Calculated properties

## Ga₂TeS, isolated sheet
r²SCAN results
calculated widest gap near the Fermi level: 1.358 eV
calculated gap between filled and empty levels: 1.358 eV

## stannite Cu2ZnGeSe4 (space group I-42m), As substituting for Se, 1 in 16
HSE results
calculated widest gap near the Fermi level: 0.490 eV
calculated gap between filled and empty levels: 0.000 eV
measured: undoped Cu2ZnGeSe4 (phase not stated): band gap 1.6 eV (direct)

## monoclinic indium germanate
HSE results
calculated widest gap near the Fermi level: 3.887 eV
calculated gap between filled and empty levels: 3.887 eV
measured: band gap 4.43 eV

## double perovskite BiNaCs₂F₆, V(F)⁰, 30-atom supercell
HSE results
calculated widest gap near the Fermi level: 2.914 eV
calculated gap between filled and empty levels: 1.271 eV
net spin moment of the cell: 1 μB
largest spin moment on one atom: 0.369 μB

## orthorhombic Np₂Na₆O₇N (space group Cmmm), dopants close together
HSE results
remark: doubtful
calculated widest gap near the Fermi level: 1.206 eV

## monoclinic Pb₂Mg₂S₃Se (space group Pm)
HSE results
calculated widest gap near the Fermi level: 1.302 eV
calculated gap between filled and empty levels: 1.302 eV

## trigonal Al₉Ga₁₅Se₁₂PS₁₁ (space group P31m)
rVV10 results
calculated widest gap near the Fermi level: 0.353 eV
calculated gap between filled and empty levels: 0.000 eV

## rhombohedral W₂ZnLa₂Ba₂O₁₂ (space group R-3), Wᵢ⁰, 38-atom supercell
HSEsol results
calculated widest gap near the Fermi level: 1.601 eV
calculated gap between filled and empty levels: 0.512 eV
net spin moment of the cell: 2 μB
largest spin moment on one atom: 1.147 μB
measured: undoped W2ZnLa2Ba2O12 (R-3): band gap 3.75 eV (powder, diffuse reflectance)

## monoclinic Cu₂Rb₃CsP₂ (space group Pm), Ba(Cs), substituted fraction x = 1/4
rev-vdW-DF2 results
calculated widest gap near the Fermi level: 0.921 eV
calculated gap between filled and empty levels: 0.000 eV

## KZnSb (space group P-6m2), neutral Zn vacancy, 24-atom cell
GGA-PBEsol results
calculated widest gap near the Fermi level: 0.226 eV
calculated gap between filled and empty levels: 0.000 eV

## HfFeIrGa (space group F-43m), Co substituting for Ir, 1 in 8
r2SCANh+SOC results
calculated widest gap near the Fermi level: 0.644 eV
calculated gap between filled and empty levels: 0.644 eV

## tetragonal Al₄InP₅ (space group I-4m2), Cd(In), substituted fraction x = 1/5
HSE results
calculated widest gap near the Fermi level: 1.920 eV
calculated gap between filled and empty levels: 0.000 eV
net spin moment of the cell: 1 μB
largest spin moment on one atom: 0.086 μB